DFT results

- In3Sn [Pm-3m, no. 221]: LDA formation energy from the elements 0.00 eV atom⁻¹
- yttrium tantalate [I-4m2, no. 119]: MACE-MPA-0 (machine-learned potential) formation energy from the elements -3.37 eV atom⁻¹ [experimental value: YTaO4 (M' monoclinic, P2/c): formation enthalpy -2067 kJ/mol (powder, 298 K, oxide melt solution calorimetry with literature oxide enthalpies)]
- ordered W0.5Mo0.5Se1.75S0.25 [P1, no. 1]: rVV10 formation energy from the elements -0.58 eV atom⁻¹
- K3Sc3SeTe5 [Cm, no. 8]: r2SCAN+D3(BJ)-ATM (remark: doubtful: it includes the strain energy of another functional's geometry) formation energy from the elements -1.56 eV atom⁻¹
- Ti4Zn3Hg [I4/mmm]: HSE06 formation energy from the elements -0.22 eV atom⁻¹
- AsHMgSr [P3m1, no. 156]: RPA@r2SCAN formation energy from the elements -0.92 eV atom⁻¹
- CdKLiS2 [I-4m2, no. 119]: PET-MAD-S 1.6 (machine-learned potential) formation energy from the elements -1.25 eV atom⁻¹
- Ta2MoRh [P4/mmm]: PBEsol formation energy from the elements -0.33 eV atom⁻¹